DFT results

wurtzite CdSe, -1% uniaxial strain along [1-100] by r2SCAN → V/N 29 A^3/atom [expt.: unstrained CdSe (P63mc): volume 28.05 Å³/atom (diffraction)]
SnPbGe4 (space group Imm2) by vdW-DF-cx → V/N 29 A^3/atom
Cu2HgGeSe2Te2 (space group Fmm2) by LDA → V/N 25 A^3/atom
Y2CuAgC (space group P4/mmm) by r2SCAN → V/N 19 A^3/atom
Zr2NiPb (space group P21/m) by MACE-MPA-0 (machine-learned potential) (remark: doubtful: it relaxed to a cell whose proportions differ from the given one's by over 8%) → V/N 21 A^3/atom
Ta2NbSi (space group Ama2), +1% biaxial strain in the (010) plane by WC → V/N 17 A^3/atom
RbCdBiI6 (space group P312), at 6 GPa by PBEsol+D3 → V/N 35 A^3/atom
Pd2Te (space group P63/mmc) by r2SCAN → V/N 20 A^3/atom
RbScO2 (space group P63/mmc), at 3 GPa by r2SCAN → V/N 14 A^3/atom [expt.: RbScO2 (P63/mmc) at ambient pressure: volume 14.63 Å³/atom (diffraction)]
Mo2P3 (space group P-6m2) by PBEsol → V/N 15 A^3/atom
YRhTe (space group F-43m), -1.6% biaxial strain in the (111) plane by PET-MAD-S 1.6 (machine-learned potential) → V/N 23 A^3/atom
Zr2V3Mn (space group R-3m) by r2SCAN → V/N 16 A^3/atom
ordered LaAl0.5Ga0.5 (space group C2) by PBEsol → V/N 27 A^3/atom
BaGaTaO5 (space group C2/c) by MACE-MPA-0 (machine-learned potential) → V/N 15 A^3/atom
Pd2AgAl (space group P4/mmm) by HSE06 → V/N 15 A^3/atom
Zr3GeO8 (space group Pmmm) by optPBE-vdW → V/N 12 A^3/atom [expt.: Zr3GeO8 (I-42m): volume 10.91 Å³/atom (diffraction)]